Computed values

DFT-PBEsol gives Co5Ga in Cmmm a volume of 10.8 Å³ per atom.

PET-OMat-S (machine-learned potential) gives GaAs (gallium arsenide) in I4mm a volume of 21.1 Å³ per atom. In the lab, GaAs (F-43m) shows a volume of 22.59 Å³/atom (diffraction).

DFT-PBEsol predicts that CdS (cadmium sulfide) in R3m (+0.75% biaxial strain in the (0001) plane) has a volume of 24.9 Å³ per atom. In experiments on unstrained CdS (F-43m), the volume is 24.81 Å³/atom (diffraction).

HSE12s gives the Ag-Zn compound Ag2Zn in I4/mmm a volume of 16.8 Å³ per atom.

DFT (LDA) predicts that InYO2 (indium yttrium oxide) in R-3m has a volume of 16.2 Å³ per atom.

DFT (LDA) gives BeSe (beryllium selenide) in P4/nmm (+1% uniaxial strain along [100]) a volume of 17.7 Å³ per atom.

DFT (LDA) predicts that ordered MgS0.8Te0.2 in I-4m2 (-2% biaxial strain in the (001) plane) has a volume of 24.0 Å³ per atom.

DFT (LDA) gives TiSn3O8 in C222 a volume of 12.9 Å³ per atom.

MS-PBEl gives K2Cd2OSe2 in C2/m (+3% biaxial strain in the (010) plane) a volume of 28.3 Å³ per atom.

SevenNet-l3i5 (machine-learned potential) predicts that Sc2InAlN4 in P3m1 has a volume of 13.9 Å³ per atom.

DFT-r2SCAN predicts that SrGeNb2O8 in C2/m (-2% biaxial strain in the (001) plane) has a volume of 14.6 Å³ per atom.

DFT-r2SCAN predicts that InGaNAs in R3m has a volume of 19.1 Å³ per atom.

Stillinger-Weber (force field) predicts that ordered HgS0.25Se0.75 in P-4m2 has a volume of 27.4 Å³ per atom.

WC predicts that Y3Au2In in P4/mmm (-2% biaxial strain in the (100) plane) has a volume of 22.9 Å³ per atom.

DFT-r2SCAN predicts that ordered Ga0.2Al0.8Sb in Imm2 has a volume of 29.3 Å³ per atom.

DFT-PBEsol predicts that the Fe-Co-Pt compound Fe3CoPt2 in P4/mmm has a volume of 12.6 Å³ per atom.